How well do first-principles methods describe LaAu2Si2 (I4/mmm)?

### Lattice constant a
| source | value | notes |
|---|---|---|
| PBEsol | 4.32 Å | calculated |
| PBE | 4.387 Å | calculated |
| r²SCAN | 4.371 Å | calculated |
| expt. | 4.337 Å | diffraction |

### Lattice constant c
| source | value | notes |
|---|---|---|
| r²SCAN | 10.25 Å | calculated |
| PBEsol | 10.01 Å | calculated |
| PBE | 10.29 Å | calculated |
| expt. | 10.18 Å | ThCr2Si2 type, X-ray powder diffraction |

### Volume
| source | value | notes |
|---|---|---|
| r2SCAN+rVV10 | 19.37 Å³/atom | calculated |
| SevenNet-0 (machine-learned potential) | 19.91 Å³/atom | calculated |
| optPBE-vdW | 20.14 Å³/atom | calculated |
| SOGGA | 19.35 Å³/atom | calculated |
| TM | 19.04 Å³/atom | calculated |
| MS0 | 19.08 Å³/atom | calculated |
| PBE | 19.81 Å³/atom | calculated |
| HSE06 | 19.45 Å³/atom | calculated |
| r²SCAN | 19.59 Å³/atom | calculated |
| PET-OMat-S (machine-learned potential) | 19.79 Å³/atom | calculated |
| PBEsol | 19.06 Å³/atom | calculated |
| vdW-DF-cx | 19.22 Å³/atom | calculated |
| HISS+SOC | 19.22 Å³/atom | calculated |
| HSEsol | 18.98 Å³/atom | calculated |
| expt. | 19.15 Å³/atom | diffraction |